DFT results

Task: estimate the r2SCAN result for TiP-type HfAs (+3% isotropic strain within the (0001) plane).
Answer: lattice constant a 3.901 Å, lattice constant c 12.33 Å, density 10.36 g/cm³, mean distance to the nearest neighbour 2.701 Å, shortest distance from As to its first shell of neighbours 2.671 Å and longest distance from As to its first shell of neighbours 2.790 Å
Experiment gives unstrained HfAs (P63/mmc) a = 3.765, c = 12.672 Å (powder X-ray diffraction).

Task: estimate the PBEsol+DMFT result for TiIrGa<sub>5</sub> (P4/mmm).
Answer: largest lasting moment of a d shell in the paramagnet 0.164 μB, largest instantaneous moment of a d shell 1.652 μB and mass enhancement of the quasiparticles 1.110